DFT results

Ga6N4PAs (P3m1) | PBEsol | volume 14.3 Å³ per atom
NbMn4Cd intermetallic (#216) | WC | net moment 1.32 μB per atom
ordered Sn0.5Ge0.5C2 (#156) | r2SCAN | lowest optical phonon at the zone centre (negative if imaginary) -36.25 cm⁻¹
ordered In2.5Ga0.5PBi2 (#5), fixed In5GaAs2Bi4 cell | PBEsol | lowest optical phonon at the zone centre (negative if imaginary) 26.99 cm⁻¹
ordered FeSi0.75Ge0.25 (#229) | vdW-DF2 | transverse speed of sound in a polycrystal 2.830 km/s | elastic Debye temperature 418.5 K
Pb3SnSeTe3 (#123), +3% (001) biaxial strain | r2SCAN (remark: without LO-TO splitting) | top optical phonon 123 cm⁻¹
Cr2W intermetallic (#69) | r2SCAN | theoretical band gap 0.00 eV
Rb2LiAlF6 (rubidium lithium aluminum fluoride) (#225) | HSE06 | theoretical band gap 9.76 eV
ordered Ba0.6Sr0.2Ca0.2O (#8) | r2SCAN | volume 19.0 Å³ per atom
MgHfIrTl intermetallic (#216) | HSE06 | theoretical band gap 1.08 eV
ordered In0.2Al0.8N (#166), -0.8% (0001) biaxial strain | PBEsol | lowest optical phonon at the zone centre (negative if imaginary) 118.9 cm⁻¹ | mean lattice thermal conductivity at 300 K 20.08 W/(m K) | lattice thermal conductivity across the c axis at 300 K 23.83 W/(m K) | lattice thermal conductivity along the c axis at 300 K 12.57 W/(m K) | mean lattice thermal conductivity at 300 K with a single isotope of each element 20.10 W/(m K)
Fr2MoOI5 (#107) | r2SCANh (remark: not the ground state) | largest spin moment on one atom 0.474 μB
zinc-blende AlP, +0.5% (110) biaxial strain | GFN1-xTB (tight binding) | energy relative to the unstrained cell 0.481 meV/atom | mean in-plane stress, positive in tension 0.682 GPa
Sc2InN3 (scandium indium nitride) (#10) | PET-OMAD-S (machine-learned potential) | volume 11.6 Å³ per atom
SbInO3 (R3c) | PBEsol | volume 15.0 Å³ per atom
ZnPdP (zinc palladium phosphide) (#216) | rMS-RPBEl | density of states within about 0.2 eV of the Fermi level 0.431 states/eV per atom | mean Fermi velocity 7.249 10⁵ m/s
NbPt3 intermetallic (#221) | PET-OMAD-S (machine-learned potential) | shear modulus (Hill average) 76.47 GPa | Young's modulus (Hill average) 207.9 GPa | elastic constant C11 321.6 GPa | elastic constant C12 209.4 GPa | elastic constant C44 94.06 GPa | Poisson's ratio (Hill average) 0.360
Ni3Sb (nickel antimonide) (#221) | r2SCAN | theoretical band gap 0.00 eV
Sb2Se2Te (#160), -1% [0001] uniaxial strain | LDA | volume 27.3 Å³ per atom [experiment: unstrained Sb2Se2Te (R3m): volume 28.79 Å³/atom (diffraction)]
Al2AsSb (P-4m2) | HSE06 | theoretical band gap 1.35 eV
KAgSO4 (#82) | PBEsol | volume 18.6 Å³ per atom
Mg2Cd2HgSeTe4 (Cm), -3% biaxial strain in the (010) plane, other dimensions held | HSE06 | mean distance to the nearest neighbour 2.675 Å | shortest distance from Mg to its first shell of neighbours 2.520 Å | longest distance from Mg to its first shell of neighbours 2.742 Å
Rb2HfBr6 (rubidium hafnium bromide) (#225) | PBEsol (remark: without LO-TO splitting) | top optical phonon 203 cm⁻¹
Ag2ScGe (silver scandium germanide) (#123) | LDA | volume 17.1 Å³ per atom
Sn3S2Se4 (#156), +1% [0001] uniaxial strain | SevenNet-l3i5+D3(BJ) (machine-learned potential) (remark: without LO-TO splitting) | top optical phonon 298 cm⁻¹
ordered Sc0.5In0.5N (#166), under an applied pressure of 10 GPa | r2SCAN | theoretical smallest direct gap 3.372 eV
MgYAu2Cd2 intermetallic (#164), +1.5% (0001) biaxial strain | HSE06 | lowest optical phonon at the zone centre (negative if imaginary) 47.05 cm⁻¹
BaSrCl4 (P4/mmm), 1 + 1 superlattice | PET-MAD-S 1.6 (machine-learned potential) | energy of formation -2.92 eV per atom
BaPtO3 (barium platinum oxide) (#63) | SevenNet-l3i5 (machine-learned potential) | volume 14.3 Å³ per atom
BaRhAu2 intermetallic (#166) | HSE03+SOC | theoretical band gap 0.00 eV
MgZnSe2 (R3m) | GAM | bulk modulus 44 GPa
ordered In0.4Ga0.4Al0.2N (#160) | HSE06 | theoretical band gap 1.60 eV